DFT results

CaPbTi2O6 (Pmn2_1) by hybrid DFT (HSE06) -> calculated band gap 2.88 eV
BaZn2PF3 (P4mm) by DFT (r2SCAN) -> theoretical density 4.87 g/cm³, decomposition energy ΔEd (compound minus competing phases) 143 meV atom⁻¹, cohesive energy per atom 3.89 eV per atom
BiSCl (Pnma) by r2SCAN with spin-orbit coupling -> VBM spin splitting (r2SCAN) 0.000 meV, αR (VBM, r2SCAN) 0.00 eV Å, conduction-band-edge spin splitting calculated with r²SCAN 0.000 meV, Rashba parameter at the conduction band minimum (r2SCAN) 0.00 eV Å, valley splitting at the valence band maximum (r2SCAN) 0.000 meV
Sc2H2O (P-3m1) by DFT (r2SCAN) -> ρph(300 K) along the most conductive axis 9.80 uOhm cm, ratio of the largest to the smallest principal resistivity 1.55, r2SCAN electron-phonon resistivity at 77 K in the Ziman approximation 0.61 uOhm cm, phonon-limited temperature coefficient of resistivity α (r2SCAN, 300 K) 0.461 % per K, Drude relaxation time at 300 K (r2SCAN) 20.5 fs, Drude plasma frequency calculated with r2SCAN 4.31 eV
CsAg (Pm-3m) by DFT (r2SCAN) -> net spin moment 0.00 μ_B/atom
Rb2CaHf3O8 (R-3m) by DFT (r2SCAN) -> theoretical density 5.92 g/cm³, decomposition energy ΔEd (compound minus competing phases) 61 meV atom⁻¹, cohesive energy per atom 6.47 eV per atom
BaSi6 (Cmcm) by DFT (r2SCAN) -> cell volume per atom 20.1 Å3/atom [experiment: volume = 19.84 Å³/atom (293 K, diffraction)]
CsPb2Nb3O10 (P4/mmm) by DFT (r2SCAN) -> cell volume per atom 15.1 Å3/atom
HfZr2N3 (R-3m) by DFT (PBEsol) -> ω_log 33.2 meV, London magnetic penetration depth of the defect-free crystal 53 nm, ξ0 (clean limit) 148 nm, superconducting gap anisotropy on the Fermi surface 36 %, twice the first moment of the Eliashberg function α²F(ω) 985 meV²
Sc3ZrC3 (Amm2) by r2SCAN+rVV10 -> net spin moment 0.14 μ_B/atom
ScTc2Al (Fm-3m) by DFT (r2SCAN) -> maximum magnetic moment on an individual atom 0.92 Bohr magnetons, magnetic polarization J 0.00 T, magnitude of the spin polarisation of the Fermi-level density of states 0.0 %, energy advantage of parallel spin alignment over the best alternative arrangement -12 meV per magnetic atom
Ba(N3)Cl (P2_1/m) by hybrid DFT (HSE06) -> static dielectric constant ε0 8.4